r²SCAN predicts that Mg2Ba2GeSi [P4mm, no. 99] has an average Bader charge of Ba of 1.14 e, an average Bader charge of Mg of 1.48 e, an average Bader charge of Ge of -2.59 e and an average Bader charge of Si of -2.65 e.
r2SCAN+rVV10 shifted to the HSE06 gap gives C12H14N4O4 [P-1] a theoretical E_onset − Eg of 0.04 eV, a photon energy at which the direct absorption coefficient reaches 10 μm⁻¹ of 2.73 eV, a 589 nm absorption coefficient due to k-conserving transitions of 0.00 per μm and an ideal solar cell efficiency η (thickness L = 0.5 μm, direct absorption) of 10.5 %.
HSE gives HgIn2Se4 [I-4] a theoretical energy band gap of 1.45 eV. In the lab, HgIn2Se4 (I-4) shows a band gap of 1.58 eV (experimental column of Table 2).
r²SCAN gives Ga3In8Sr3 [Immm, no. 71] a n(In 5s) per atom summed over filled states of 1.2, a barycentre of the filled part of the In 5s band referenced to the Fermi energy of -5.57 eV, a n(In 5p) per atom summed over filled states of 2.2, a barycentre of the filled part of the In 5p band referenced to the Fermi energy of -2.90 eV, a n(Ga 4s) per atom summed over filled states of 1.4 and a barycentre of the filled part of the Ga 4s band referenced to the Fermi energy of -5.39 eV.
r2SCAN+rVV10 predicts that Mg2Sr2Sb3 [C2/m, no. 12] has a n(Sb 5s) per atom summed over filled states of 1.8, a Sb 5s-band center vs. VBM (occupied states) of -9.02 eV, a n(Sb 5p) per atom summed over filled states of 4.8 and a Sb 5p-band center vs. VBM (occupied states) of -2.10 eV.
r2SCAN+rVV10 gives C8H13NO3S [P21] a second-order elastic constant C46 of -0.7 GPa.
r²SCAN predicts that PtPdV2 [Cmmm, no. 65] has a d(log moment)/d(log volume) of 4.25 and a bulk modulus B of 189 GPa.
r2SCAN+U shifted to the HSE06 gap predicts that BiMnO5P [P-1, no. 2] has a refractive index at 589 nm normal to the ab plane of 1.94, a 589 nm refractive index along an indicatrix axis inclined at 40° to b of 1.98 and a refractive index at 589 nm for light polarized at 48° to a of 2.01.